First-principles data

compound; space group; case; theory; remark; highest-frequency Γ mode without LO–TO splitting [cm-1]; observed
PtTi2S4Se2; P3m1; -; rVV10; without LO-TO splitting; 339; -
lutetium pyrosilicate; C2/m; +3% biaxial strain in the (100) plane; r2SCAN; without LO-TO splitting; 1108; -
Mo4Nb3Ta; Pmmm; +1.6% uniaxial strain along [010]; PBEsol; without LO-TO splitting; 256; -
CaGeF4; Amm2; -; PBEsol; without LO-TO splitting; 380; -
Al3Ag2Sc; P6/mmm; on the lattice of ScCu2Al3; PBEsol; without LO-TO splitting; 545; -
Ga5P4Sb; Imm2; +1% biaxial strain in the (100) plane; PBEsol; without LO-TO splitting; 366; -
cesium bromide; R3m; -; r2SCAN; without LO-TO splitting; 89; CsBr (Pm-3m): highest zone-centre phonon = 76.39 cm⁻¹ (measured phonon dispersion)
IrLaYSr2; P4/mmm; -; HISS; without LO-TO splitting; 157; -